[DFT-PBE] trigonal In3GaAl2N6 [P3m1, no. 156], under uniaxial strain of +1.6% in the [11-20] direction: cell length a = 3.363 angstrom, cell length c = 16.46 angstrom, mass density = 5.628 g cm⁻³, mean nearest-neighbour distance = 1.997 angstrom, minimum first-shell coordination distance d_min of Ga = 1.952 angstrom, longest center-to-vertex distance in the Ga coordination polyhedron = 2.046 angstrom
[hybrid DFT (HSE06)] monoclinic TaNbO5 [Pm, no. 6]: theoretical bandgap = 3.14 eV
[DFT-PBEsol] trigonal Ga2CS [P3m1, no. 156]: lowest optical phonon frequency at Γ (imaginary shown as negative) = 99.06 cm⁻¹, ε∞ (isotropic average) = 8.212, long-wavelength refractive index n∞ averaged over polarisation directions = 2.866
[DFT (r2SCAN)] stannite Cu2CdGeSe4 [I-42m, no. 121], biaxially strained by +1.5% in the (110) plane: cell length a = 5.786 angstrom, cell length c = 11.25 angstrom, mass density = 5.539 g cm⁻³, mean nearest-neighbour distance = 2.451 angstrom, minimum first-shell coordination distance d_min of Se = 2.415 angstrom, longest center-to-vertex distance in the Se coordination polyhedron = 2.686 angstrom [expt.: unstrained Cu2CdGeSe4 (stannite, I-42m): density 5.707 g/cm³ (300 K, X-ray); unstrained Cu2CdGeSe4 (α, stannite type, I-42m): a = 5.747 Å]
[rev-vdW-DF2] orthorhombic InB7N8 [Cmm2, no. 35], P = 4 GPa: theoretical minimum direct energy gap = 2.604 eV
[EAM (force field)] monoclinic Fe8Co5Ni3 [P2/m, no. 10], biaxially strained by -0.8% in the (001) plane (remark: doubtful: it relaxed to a cell whose proportions differ from the given one's by over 8%): strain energy Es = 0.704 meV atom⁻¹, direction-averaged in-plane stress σip (positive for tension) = -1.234 GPa
[DFT-PBEsol] rhombohedral LiAgF3 [R3c, no. 161]: electronic density of states near the Fermi level (within about 0.2 eV) = 0.496 states/eV per atom
[rigid-ion Morse (force field)] rhombohedral BaTiO3 [R3m, no. 160], under uniaxial strain of -1.2% in the [1-100] direction (remark: doubtful): volume per atom = 12.8 Å^3/atom [expt.: unstrained BaTiO3 (R3m): volume 12.84 Å³/atom (diffraction)]
[MACE-MPA-0 (machine-learned potential)] rhombohedral Y2ScGaN4 [R3m, no. 160]: modulus of rigidity (Hill average) = 81.25 GPa, isotropic Young's modulus in the Voigt–Reuss–Hill (VRH) scheme = 210.8 GPa, second-order elastic constant C11 = 302.6 GPa, second-order elastic constant C12 = 122.3 GPa, second-order elastic constant C13 = 93.19 GPa, second-order elastic constant C33 = 337.0 GPa
[WC] trigonal Cu2InGaO4 [P-3m1, no. 164], under uniaxial strain of +1.5% in the [0001] direction: theoretical bandgap = 0.36 eV
[PET-OMat-S (machine-learned potential)] ZrMo2IrSi4 [Pm]: lowest optical phonon frequency at Γ (imaginary shown as negative) = 85.64 cm⁻¹
[GFN1-xTB (tight binding)] monoclinic PbSi5Ge5C [Cm, no. 8]: modulus of rigidity (Hill average) = 38.96 GPa, isotropic Young's modulus in the Voigt–Reuss–Hill (VRH) scheme = 100.8 GPa, Poisson's ratio (Voigt–Reuss–Hill average) = 0.294, speed of sound (longitudinal, polycrystalline) = 5.411 km/s, shear sound speed (polycrystalline) = 2.923 km/s, elastic-constant Debye temperature TD = 347.0 K
[DFT-PBEsol] δ′-LiAl3 [Pm-3m], +0.75% uniaxial strain along [111]: electronic density of states near the Fermi level (within about 0.2 eV) = 0.316 states/eV per atom, mean Fermi speed = 11.90 10⁵ m/s, strain energy Es = 0.228 meV atom⁻¹, uniaxial normal stress (compression negative) = 0.718 GPa
[HSEsol] Sc2GeTiO7 [Cm]: theoretical minimum direct energy gap = 5.981 eV
[DFT-PBEsol] tetragonal AuLi2AsSe4 [P-42m, no. 111]: E_f = -0.39 eV/atom
[PBE+D3] hexagonal GaSb [P6_3mc, no. 186], keeping the InSb lattice: bulk modulus B = 18 GPa [expt.: unstrained GaSb (F-43m): bulk modulus 56 GPa (polycrystal, 298 K)]
[DFT (LDA)] CaPbPt3O8 [R3m], +3% uniaxial strain along [11-20], other dimensions held (remark: doubtful): strain energy Es = 8.402 meV atom⁻¹
[SevenNet-0 (machine-learned potential)] monoclinic ZrHf5N6 [C2/m, no. 12]: lowest optical phonon frequency at Γ (imaginary shown as negative) = 80.58 cm⁻¹
[DFT-PBEsol] trigonal HfSiC2 [P3m1, no. 156], uniaxial [0001] strain of +2%, laterally clamped: mean nearest-neighbour distance = 1.959 angstrom, minimum first-shell coordination distance d_min of Hf = 2.084 angstrom, longest center-to-vertex distance in the Hf coordination polyhedron = 2.248 angstrom
[DFT-PBE] tetragonal Cs2Ge2Cl3I3 [P-4m2, no. 115]: electron effective mass m* = 0.18 m₀
[DFT-PBEsol] monoclinic MgSiO3 [C2/m, no. 12]: mean distance between the silicon site and the 6 closest atoms = 1.827 angstrom
[EAM (force field)] CoNi2Fe3 [P3m1] (remark: without LO-TO splitting): highest-frequency Γ mode without LO–TO splitting = 291 cm⁻¹
[DFT (LDA)] tetragonal CuSn2SbCl8 [P4mm, no. 99]: E_f = -0.76 eV/atom
[PET-MAD-S 1.6 (machine-learned potential)] Zn2PdAl [F-43m]: volume per atom = 14.2 Å^3/atom